Task: estimate the HSE12+SOC result for monoclinic PbY2Te4 (space group C2/m, monoclinic).
Answer: calculated direct band gap 1.397 eV and directionally averaged hole effective mass (harmonic mean) 0.375 m_0

Q: What does WC give for NaLiO2 (space group P63/mmc)?
A: The calculated direct band gap is 1.658 eV.

Q: What does evGW0@r²SCAN give for the (001) surface of Li9BiSb2 (space group Immm) (6.9 Å film)?
A: The calculated direct band gap is 1.651 eV.

Q: What does optPBE-vdW give for BeCdSn2As4 (space group I-4) (remark: doubtful: the gap is so narrow that the bands may be crossed or inverted)?
A: The calculated direct band gap is 0.104 eV.

Q: What does r²SCAN+D3(BJ)+SOC give for an atomically thin sheet of trigonal HgB2C8N8 (space group P-3m1, trigonal) (1 layer thick)?
A: The calculated direct band gap is 5.226 eV.

Q: What does r²SCAN+D3(BJ)-ATM give for orthorhombic ordered SnSe1.5Te0.5 (space group Pmn21, orthorhombic) (remark: doubtful: the gap is so narrow that the bands may be crossed or inverted)?
A: The calculated direct band gap is 0.085 eV.

Q: What does HSE06 give for the (11-20) surface of CdSnO3 (space group R3c) (5.5 Å film)?
A: The calculated direct band gap is 2.377 eV.
As measured, bulk CdSnO3 (Pnma) has a band gap of 3.0 eV (powder).

Q: What does PBEsol+D3 give for the (110) surface of Ga2GeS (space group I-42d) (4.0 Å film)?
A: The calculated direct band gap is 1.588 eV.

Task: estimate the HISS result for the (100) surface of orthorhombic TlO4Cl (space group Pnma) (9.3 Å film).
Answer: calculated direct band gap 6.986 eV

Task: estimate the HSE12s result for orthorhombic ZnSnN2 (space group Pna21).
Answer: calculated direct band gap 1.530 eV

Q: What does vdW-DF2 give for trigonal PtRbO6I (space group P312, trigonal)?
A: The calculated direct band gap is 2.217 eV.

Q: What does GAM give for an atomically thin sheet of trigonal InSiTe3 (space group P-31m, trigonal) (N = 3 layers)?
A: The calculated direct band gap is 0.746 eV.

Task: estimate the sX-LDA result for trigonal Cd2ZnBe3Se3Te3 (space group P31m, trigonal).
Answer: calculated direct band gap 2.087 eV

Q: What does LDA give for BaSO4 (space group Pnma)?
A: The calculated direct band gap is 6.051 eV.

Task: estimate the HISS+SOC result for monoclinic ordered Hg0.2Zn0.8S0.4Te0.6 (010) (space group Cm, monoclinic) (4.1 Å thick film).
Answer: calculated direct band gap 3.353 eV

Q: What does HSE06 give for a (110)-oriented film of MgCaSrP2 (film thickness ~8 Å, plane indexed on the ordered lattice)?
A: The calculated direct band gap is 1.442 eV.